DFT results

We ran r2SCAN on NaMgAl₁₃Te₂₀ in P1 and found that its ε∞ (r2SCAN) is 6.83.
We ran r2SCAN on ZnAl2Ge3Te3 in C2/m and found that its magnetic moment is 0.0 μB per atom.
We ran r2SCAN on Cs₂La₃Y₃Ge₅Se₇ in P1 and found that its atomic volume is 31 Å³/atom.
We ran r2SCAN on NbV7O20 in P1 and found that its formation energy from the elements is -2.5 eV atom⁻¹.
When Cs₄Pr₆OsI₁₃ in C2/m is calculated with r2SCAN+rVV10 (remark: 4f moments left out; the magnetic order is undecided), the magnetic moment is 0.0 μB per atom.
Experiment gives CaMoO3 (Pnma) a volume of 11.84 Å³/atom (diffraction). When perovskite CaMoO₃ is calculated with r2SCAN, the atomic volume is 12 Å³/atom.
We ran r2SCAN on Mn₄GaSe₈ in F4̄3m and found that its Wulff-averaged surface energy is 0.21 J/m2, its equilibrium crystal shape (ECS) flatness is 1, its elongation of the equilibrium morphology is 1 and its E_f of a 5 nm nanoparticle is -0.677 eV atom⁻¹.
When famatinite InGa₃As₄ is calculated with r2SCAN+rVV10, the theoretical density is 5.44 g/cm^3, the energy above the lowest-energy combination of other phases is 12 meV atom⁻¹ and the atomisation energy per atom is 3.41 eV atom⁻¹.
When InGaSeS₂ in P3̄m1 is calculated with HSE06+D3, the calculated bandgap energy is 2.0 eV.
As measured, Ag3AsO4 (P-43n) has a band gap of 1.55 eV (powder, diffuse reflectance). When Ag3AsO4 in P-43n is calculated with HSE06, the calculated lowest direct bandgap is 1.39 eV and the calculated band gap including spin-orbit coupling is 1.23 eV.
When LiGaBr4 in I-4 is calculated with DD-r2SCANH with spin-orbit coupling, the DD-r²SCANH Eg(min. direct) − Eg(fundamental) is 0.00 eV.
When LiIr₄Al₃ in I4/mmm is calculated with r2SCAN+rVV10, the magnetic moment is 0.0 μB per atom.
When KY₂ThSb₂Te₂ in R3̄m is calculated with r2SCAN+rVV10, the magnetic moment is 0.0 μB per atom.
When the (100) surface of TiCu24Al7 in Fm-3m is calculated with r2SCAN, the E_vac − EF is 4.4 eV.
When the (0001) surface of BaSn3 in P63/mmc is calculated with r2SCAN+rVV10, the surface formation energy is 0.5 J/m2.
We ran r2SCAN+rVV10 on PbZn₁₁S₁₂ in C2 and found that its bulk modulus K is 72 GPa.
When BaNb₈O₁₄ in P3̄m1 is calculated with r2SCAN (remark: the magnetic order is undecided), the max. atomic moment is 0.22 μ_B, the μ_0M_s is 0.04 T, the absolute DOS spin polarization at EF is 21 % and the energy change from FM to the most stable non-FM ordering is -1 meV per magnetic atom.
We ran rev-vdW-DF2 on Cs₃Li₂GeAsP₂ in Cm and found that its calculated lowest direct bandgap is 1.11 eV.
When InBrF2 in Imma is calculated with r2SCAN+rVV10, the magnetic moment is 0.0 μB per atom.
When In₄Hf₉N₆ in P6̄m2 is calculated with r2SCAN, the magnetic moment is 0.0 μB per atom.
When Sc₄SiN₃ in P6₃/mmc is calculated with r2SCAN, the shear modulus is 124 GPa and the tensile modulus is 298 GPa.
When GeNb₂Mo₄S₁₂ in Pnnm is calculated with r2SCAN, the magnetic moment is 0.0 μB per atom.
When Lu₂Mg₂Ga₂HfGeO₁₂ in Ibca (ion: Mn2+) is calculated with a hybrid's calculation of manganese's light (HSE06 ΔSCF on r2SCAN+U's structure, scaled to measurement), the photon energy of Mn(II) emission is 2.07 eV.
When the (0001) surface of Rb4Hf5O12 in P-3 is calculated with r2SCAN+rVV10, the surface formation energy is 0.4 J/m2.